Computed values

Formula  Space group  Method  Remark  Result  measured
Cu4TiS4  I-42m, tetragonal  r2SCANh  -  theoretical smallest direct gap 2.57 eV; density ρ 4.60 g/cm³; energy relative to the most stable decomposition products -60 meV/atom  -
AgCuIn2S4  I-4, tetragonal  HSE  -  theoretical smallest direct gap 1.28 eV; theoretical electronic band gap Eg with SOC included 1.27 eV  -
MgAl2S4  Fd-3m  HSE  -  theoretical smallest direct gap 3.53 eV  MgAl2S4 (Pnma): band gap 4.14 eV (single crystal, 300 K, optical energy gap)
NdZnSbO  P4/nmm, tetragonal  HSE  4f levels left out  theoretical smallest direct gap 0.83 eV  -